First-principles data

With r2SCAN, we obtain for Sn3Pd2RhY2La [Amm2] an a of 4.018 Å, a b of 13.14 Å, a lattice constant c of 7.593 Å, a mass density of 8.191 g/cc and a mean nearest-neighbour distance of 2.870 Å. Calculations on PdNiMn2 [P4/nmm] with r2SCAN (remark: not the ground state; doubtful: it relaxed to a cell whose proportions differ from the given one's by over 8%) yield a lowest q = 0 optical phonon frequency ν_opt (minus sign if imaginary) of 80.48 cm⁻¹. With HSE06, we obtain for CsHSe [P21/m] an electron band mass of 0.36 m_0. Calculations on ULi4Na2O6 [P-3m1] with r2SCAN+D3(BJ)-ATM yield a lowest q = 0 optical phonon frequency ν_opt (minus sign if imaginary) of -182.6 cm⁻¹, a one-third of the trace of the high-frequency dielectric tensor of 2.939, a static refractive index n(0) averaged over directions of 1.714 and a Δn (n_e − n_o) of -0.055. Calculations on CdCu2GeS4 [Ama2] with r2SCAN yield an E_form of -0.42 eV atom⁻¹. With HSE06, we obtain for CsAlS2 [R-3m] an E_form of -1.15 eV atom⁻¹. Calculations on GaNi2V [P21/m] with SevenNet-l3i5 (machine-learned potential) yield a VRH shear modulus G of 41.74 GPa, a VRH Young's modulus of 115.3 GPa, a Hill-averaged Poisson ratio of 0.382, an isotropic aggregate V_P of 5.180 km/s, an aggregate shear-wave velocity V_S of 2.266 km/s and a θ_D^el of 331.3 K. Calculations on LaPO4 [I41/a] with optB88-vdW yield a calculated E_gap of 4.43 eV. Experiment gives LaPO4 (P21/c) an optical gap of 8.0 eV (host exciton creation energy near 10 K). Calculations on Al6AgCoRu2 [Amm2] (P = 10 GPa) with PET-OMAD-S (machine-learned potential) yield a cell volume per atom of 12.9 Å^3/atom. Calculations on Mn5VTa4 [P4/mmm] (+2% isotropic strain within the (001) plane) with TM yield a D(E) averaged from about 0.2 eV below to about 0.2 eV above E_F of 0.304 states/eV per atom. With PBEsol, we obtain for NiCo [Pmma] (P = 20 GPa) an a of 3.888 Å, a b of 2.381 Å, a lattice constant c of 4.188 Å, a mass density of 10.08 g/cc and a mean nearest-neighbour distance of 2.370 Å. Calculations on AgC5N6H3 [P21/c] (-1.2% [001] uniaxial strain) with LDA yield a cell volume per atom of 9.7 Å^3/atom. Experimentally, unstrained AgC5N6H3 (P21/c) has a volume of 10.72 Å³/atom (273 K, diffraction). Calculations on CsHBr2 [I4/mcm] with HSE06 yield an elastic stiffness coefficient c33 of 13.55 GPa, an elastic stiffness coefficient c44 of 3.91 GPa, a Hill-averaged Poisson ratio of 0.294, an isotropic aggregate V_P of 2.114 km/s, an aggregate shear-wave velocity V_S of 1.141 km/s and a θ_D^el of 114.8 K. With PBEsol, we obtain for CuAgTlAlS4 [I-4] an E_form of -0.49 eV atom⁻¹. With PBEsol, we obtain for HgAg2SbTe4 [I-42m] a D(E) averaged from about 0.2 eV below to about 0.2 eV above E_F of 0.436 states/eV per atom. Calculations on GaAlTe2 [Cm] (-1.5% isotropic strain within the (001) plane) with DD-r2SCANH yield a calculated E_gap of 1.78 eV. With HSE06, we obtain for Mn2HfP2 [I4/mmm] a calculated E_gap of 0.00 eV. With r2SCAN+D3(BJ), we obtain for CuC2N3 [Cmcm] (+2.4% shear strain between [001] and [100]) an onset energy of strong light absorption (abs. coeff. 10/μm) of 2.787 eV, an optical reflectance for 589 nm light of 17.53 %, an index of refraction n for 589 nm light of 2.441, a 589 nm extinction coefficient of 0.000, an index of refraction n for 193 nm light of 1.605 and a 193 nm extinction coefficient of 1.154. Calculations on CH3F2NOS [P-1] (P = 1 GPa) with r2SCAN+D3(BJ) yield an a of 4.939 Å, a b of 6.080 Å, a lattice constant c of 6.749 Å, a mass density of 2.069 g/cc, a mean nearest-neighbour distance of 1.309 Å and a shortest O–neighbor distance in the first coordination shell of 1.415 Å. When CH3F2NOS (P-1) is measured, a = 5.22, b = 6.383, c = 7.041 Å (single crystal, 140 K, single-crystal X-ray diffraction, on the paper's own axes). With r2SCAN, we obtain for Ni2CoSi4 [R-3m] a D(E) averaged from about 0.2 eV below to about 0.2 eV above E_F of 0.372 states/eV per atom, a VRH shear modulus G of 69.36 GPa, a VRH Young's modulus of 183.9 GPa, an elastic stiffness coefficient c11 of 248.9 GPa, an elastic stiffness coefficient c12 of 178.4 GPa and an elastic stiffness coefficient c13 of 97.79 GPa. With CAM-B3LYP, we obtain for N2SeS2O2 [C2/c] a calculated direct band gap of 5.170 eV. With rMS-RPBEl, we obtain for Hg4Cd2Se3S3 [P1] (remark: doubtful: it includes the strain energy of another functional's geometry) an E_form of -0.25 eV atom⁻¹. Calculations on rock-salt InN [Fm-3m] (-2.4% biaxial strain in the (001) plane) with SevenNet-l3i5 (machine-learned potential) yield an E_strain of 14.08 meV atom⁻¹ and a ⟨σ_∥⟩ (tension positive) of -7.621 GPa. Calculations on C4H3F2N [Pbca] (P = 2 GPa) with rVV10 yield a calculated E_gap of 2.99 eV. With OFR2, we obtain for Sr2OTe [P4/nmm] an electron band mass of 0.36 m_0. With PET-MAD-S 1.6 (machine-learned potential), we obtain for CSi4 [I41/amd] a VRH shear modulus G of 69.11 GPa, a VRH Young's modulus of 173.3 GPa, an elastic stiffness coefficient c11 of 187.8 GPa, an elastic stiffness coefficient c12 of 53.15 GPa, an elastic stiffness coefficient c13 of 90.83 GPa and an elastic stiffness coefficient c33 of 228.6 GPa. Calculations on Al3PtW2 [R-3m] with EAM (force field) (remark: doubtful: it relaxed to a cell whose proportions differ from the given one's by over 8%) yield a bulk modulus of 200 GPa. Calculations on MnSrSb2 [P4/nmm] (+1.5% isotropic strain within the (001) plane) with TPSS yield a net magnetization of 0.00 Bohr magnetons per atom. With rSCAN, we obtain for CsCl-type CoSi [Pm-3m] a net magnetization of 0.46 Bohr magnetons per atom. With PET-OMat-S (machine-learned potential), we obtain for V2CrCN2 [I4/mmm] (remark: not the ground state) a lowest q = 0 optical phonon frequency ν_opt (minus sign if imaginary) of -142.8 cm⁻¹. With PET-OMAD-S (machine-learned potential), we obtain for Ti3Al7 [C2/m] (-3.6% biaxial strain in the (001) plane) an E_strain of 30.82 meV atom⁻¹ and a ⟨σ_∥⟩ (tension positive) of -9.483 GPa. With PBEsol, we obtain for PbCs2Br4 [C2/m] a calculated E_gap of 2.71 eV.